1. 1T-TaSe2, biaxially strained by -1% in the (0001) plane: r2SCAN+rVV10 (remark: without LO-TO splitting) highest optical phonon frequency at Γ 272 cm⁻¹
2. C1 Hf1 N1 Zr1 in R3m: MACE-MPA-0 (machine-learned potential) mean atomic volume 12.3 Å³/atom
3. Cd1 Mg2 O4 Zn1 in P3m1: PET-OMat-S (machine-learned potential) (remark: without LO-TO splitting) highest optical phonon frequency at Γ 604 cm⁻¹
4. As2 O6 Sr1 in P-31m: GGA-PBEsol C33 149.8 GPa, C44 47.88 GPa, polycrystalline Poisson's ratio ν (Hill average) 0.281, polycrystalline longitudinal elastic wave velocity vl 6.435 km/s, transverse wave speed cT in a polycrystalline solid 3.551 km/s, θD^el 506.7 K
5. cubic AlSb: GGA-PBEsol polycrystalline Poisson's ratio ν (Hill average) 0.272, empirically estimated Vickers hardness 4.386 GPa, polycrystalline longitudinal elastic wave velocity vl 4.679 km/s, transverse wave speed cT in a polycrystalline solid 2.618 km/s, θD^el 281.9 K; vs observed: Poisson's ratio = 0.26 (polycrystal, 298 K), Knoop hardness = 4 GPa, longitudinal speed of sound = 4.91 km/s, transverse speed of sound = 2.84 km/s, Debye temperature = 292 K (zincblende, 300 K)
6. Ge1 Mg2 O6 Si1 in Cm, +1.12% shear, axes [010] and [100]: PET-MAD-S 1.6 (machine-learned potential) strain energy 0.052 meV/atom, tangential stress 0.150 GPa
7. As2 In3 P1 in Imm2: r2SCAN meta-GGA mean atomic volume 27.5 Å³/atom
8. h-BN, biaxially strained by -1.5% in the (0001) plane: LDA (VWN) calculated direct band gap 3.511 eV; vs observed: BN (hexagonal (h-BN), P63/mmc): smallest direct gap = 6.4 eV (film, 300 K, photocurrent spectroscopy)
9. B2 TiZn, (001) in-plane biaxial strain of +1.6%, no out-of-plane cell relaxation: GGA-PBEsol strain energy 5.334 meV/atom, average of the two in-plane principal stresses (tension taken as positive) 4.003 GPa
10. Br2 Cl3 Cu5 in Immm: GFN1-xTB (tight binding) bulk elastic modulus 77 GPa
11. In2AsSb in P3m1: GGA-PBE average nearest-neighbor distance 2.734 Å, lattice parameter along the a axis 4.525 Å, cell length c 7.450 Å, average In-site bond length (4 nearest neighbors) 2.780 Å
12. In3Sn in C2/m: WC average Fermi velocity 10.38 10⁵ m/s
13. Hf2WMoSi8 in Cmm2, on the lattice of Ta2WMoSi8: DFT-LDA DOS near EF (about ±0.4 eV) 0.366 states/eV per atom
14. Ge1 Hf1 O8 Sn2 in Cm: GGA-PBE theoretical density 6.357 g/cm3, average nearest-neighbor distance 1.996 Å, lattice parameter along the a axis 11.01 Å, lattice parameter b 3.975 Å, cell length c 7.872 Å, ∠(a, c) of the conventional cell 110.7 °
15. Bi2 Ge1 Te4 in R3m, biaxially strained by -1.5% in the (0001) plane: rVV10 calculated direct band gap 0.394 eV; vs observed: unstrained Bi2 Ge1 Te4 (R-3m): band gap = 0.18 eV
16. Cl5 I1 Sn3, atomically thin sheet: HSE06@PBE calculated direct band gap 3.085 eV
17. H1 I2 K3 in P4/mmm: DFT-LDA calculated direct band gap 3.421 eV
18. RbLiS in P63/mmc, on the lattice of KLiS: r2SCAN meta-GGA C33 59.05 GPa, C44 29.62 GPa, polycrystalline Poisson's ratio ν (Hill average) 0.259, polycrystalline longitudinal elastic wave velocity vl 4.982 km/s, transverse wave speed cT in a polycrystalline solid 2.842 km/s, θD^el 332.0 K
19. Mn1 O4 Se1 in Cmcm, ferromagnetic: SCAN maximum local spin moment 4.545 Bohr magnetons; vs observed: Mn1 O4 Se1 (α, NiSO4 type, Cmcm): ordered moment = 4.76 μB (for Mn, 5 K, neutron diffraction)
20. 2H-SiGe: GGA-PBEsol mean atomic volume 21.2 Å³/atom
21. As1 Ni1 Sc1 in F-43m: r2SCAN meta-GGA theoretical density 6.082 g/cm3, average nearest-neighbor distance 2.511 Å, lattice parameter along the a axis 5.799 Å, average As-site bond length (4 nearest neighbors) 2.511 Å
22. Ag2 O6 W1 Zr1 in R-3: GGA-PBE formation enthalpy -1.89 eV per atom
23. Fe1 Ga1 Mn1 in P63/mmc: r2SCAN meta-GGA calculated band gap Eg 0.00 eV
24. Hf1 Pt1 Se4 in C2/m, biaxially strained by +3.6% in the (100) plane: PBE+D3(BJ) mean atomic volume 23.5 Å³/atom
25. Cl6 Pb1 Rb2 Sn1 in P4/mmm: GGA-PBE mean atomic volume 36.1 Å³/atom
26. I2 Nb1 Se1, atomically thin sheet: DFT-LDA CBM effective mass 0.31 m_e
27. Cu2 Mg1 Se4 Si1 in P-3m1: GGA-PBE formation enthalpy -0.22 eV per atom
28. Al1 B1 In1 N3 in P3m1, at the lattice parameters of GaAlBN3: r2SCAN+rVV10 calculated direct band gap 0.756 eV
29. Al7 V5 Y1 in Imm2: GGA-PBE mean atomic volume 16.4 Å³/atom
30. fcc Y: r2SCAN meta-GGA calculated band gap Eg 0.00 eV; vs observed: Y (α, P63/mmc): band gap = 0 eV (a metal, no gap)
31. rock-salt SnTe in Fm-3m: RPBE mean atomic volume 34.1 Å³/atom; vs observed: volume = 31.11 Å³/atom (diffraction)
32. InSbSe3 in C2/m: PBE+D3(BJ) DOS near EF (about ±0.2 eV) 0.195 states/eV per atom